DFT results

V<sub>4</sub>Ir (space group C2/m, monoclinic) was studied in HSE06 (remark: without LO-TO splitting), where its ω<sub>max</sub>(Γ) equals 333 cm-1.

Within HSE06, BaZnIn<sub>2</sub>Ge (space group Imm2, orthorhombic) (remark: without LO-TO splitting) is found to have an ω<sub>max</sub>(Γ) of 190 cm-1.

Within PBEsol, CsCdZn<sub>3</sub>As<sub>3</sub> (space group Pmm2, orthorhombic) (remark: without LO-TO splitting) is found to have an ω<sub>max</sub>(Γ) of 211 cm-1.

Within r2SCAN, Nb<sub>4</sub>Cu (space group Fmmm, orthorhombic) (remark: without LO-TO splitting) is found to have an ω<sub>max</sub>(Γ) of 222 cm-1.

Within PBEsol, WC-type tantalum carbide (sheared by +1.12% between the [11-20] and [1-100] axes) (remark: without LO-TO splitting) is found to have an ω<sub>max</sub>(Γ) of 523 cm-1.

Within r2SCAN, ordered MgSe<sub>0.5</sub>Te<sub>0.5</sub> (space group P3m1, trigonal) (remark: without LO-TO splitting) is found to have an ω<sub>max</sub>(Γ) of 296 cm-1.

Within GAM, Cr<sub>6</sub>S (space group P-31m, trigonal) (remark: without LO-TO splitting) is found to have an ω<sub>max</sub>(Γ) of 523 cm-1.

Within HSE06, γ-nickel orthosilicate (remark: without LO-TO splitting) is found to have an ω<sub>max</sub>(Γ) of 845 cm-1. Experimentally, Ni2SiO4 (Fd-3m) has a highest zone-centre phonon of 849 cm⁻¹ (spinel, Raman).